ScSiSe3 [P-31m] was studied in LDA (remark: doubtful), where its me* equals 0.92 m₀. TiRuRhAl [F-43m] was studied in HSE, where its V/N equals 13.6 Å3/atom. orthorhombic CaVO3 [Pnma] was studied in PET-OMAD-S (machine-learned potential), where its B0 equals 194 GPa. Within GGA-PBEsol, Ga2Al3P5 [R3m] (uniaxial strain ∥ [11-20]: +1.2%) is found to have a calculated direct band gap of 1.803 eV. Within mBEEF, CuTi2Sb3 [P-4m2] (applied [100]–[001] shear of +3.6%) is found to have a density of states within about 0.2 eV of the Fermi energy of 0.724 states/eV per atom. Within SevenNet-l3i5 (machine-learned potential), TiCo2Ni [I-4m2] is found to have a B0 of 179 GPa. Within r²SCAN, NpS [Pm-3m] (remark: doubtful; without LO-TO splitting) is found to have a top zone-centre optical mode of 169 1/cm. Within r²SCAN, Sr3Cr2O8 [R-3m] is found to have a net magnetization of 0.15 μB/atom. Experimentally, Sr3Cr2O8 (monoclinic, orbitally ordered, C2/c) has a saturation moment per atom of 0.1515 μB (single crystal, in a saturating field, 1.5 K, pulsed high-field magnetisation). Sb5AlN3As3 [P3m1] was studied in r²SCAN, where its formation enthalpy equals 0.31 eV/atom. Within GGA-PBEsol, CoCu3Al2 [P4mm] is found to have a formation enthalpy of -0.21 eV/atom. Within LDA (VWN), Zr3ReAl3Si2 [P-62m] is found to have a density of states within about 0.2 eV of the Fermi energy of 0.566 states/eV per atom. Sc2InO [R-3m] (external pressure of 4.5 GPa) was studied in MS1, where its density of states within about 0.2 eV of the Fermi energy equals 0.293 states/eV per atom and its mean Fermi velocity ⟨vF⟩ equals 5.113 10⁵ m/s.